Simulation summary

* CSeY2 [R-3m]: r2SCAN+rVV10 crystal density 5.57 g/cm³, cohesive energy 6.21 eV/atom, density of states at the Fermi energy 0.01 per eV per atom
* monoclinic molybdenum ditelluride: r2SCAN+D4 enthalpy of formation -0.30 eV/atom [measured: formation enthalpy = -84 kJ/mol, or -0.2902 eV/atom (powder, 298.15 K, quoted from O'Hare and Hope)]
* CaF6Sn [Fm-3m]: r2SCAN meta-GGA crystal density 3.03 g/cm³, decomposition energy (negative if stable) -88 meV atom⁻¹, cohesive energy 4.65 eV/atom
* Mn3Co4AlC [Pmmm]: r2SCAN meta-GGA enthalpy of formation -0.14 eV/atom
* BO5SrTa [C2/c]: HSE06 hybrid DFT calculated lowest direct bandgap 4.75 eV, crystal density 6.41 g/cm³, decomposition energy (negative if stable) 145 meV atom⁻¹
* Ba2MoO4 [I4/mmm]: r2SCAN meta-GGA enthalpy of formation -2.71 eV/atom
* antimony sulfochloride [Pnma]: r2SCAN+rVV10 atomic volume 25.3 Å³/atom
* Ni5Np [P6/mmm]: r2SCAN meta-GGA highest magnetic moment on any atom 3.26 μ_B, μ_0M_s 0.27 T, magnitude of the spin polarisation P at the Fermi energy 59 %, energy by which FM order is favored over the best competing order 66 meV per magnetic atom
* F4KMo [P4/mbm]: r2SCAN meta-GGA enthalpy of formation -2.73 eV/atom
* F6TaTl [Fm-3m]: HSE06 hybrid DFT calculated E_gap 6.69 eV
* CrMgN2 [P63/mmc]: r2SCAN meta-GGA magnetic moment 0.00 Bohr magnetons per atom
* BaN2Zr [P4/nmm]: r2SCAN meta-GGA crystal density 5.83 g/cm³, decomposition energy (negative if stable) -136 meV atom⁻¹, cohesive energy 5.86 eV/atom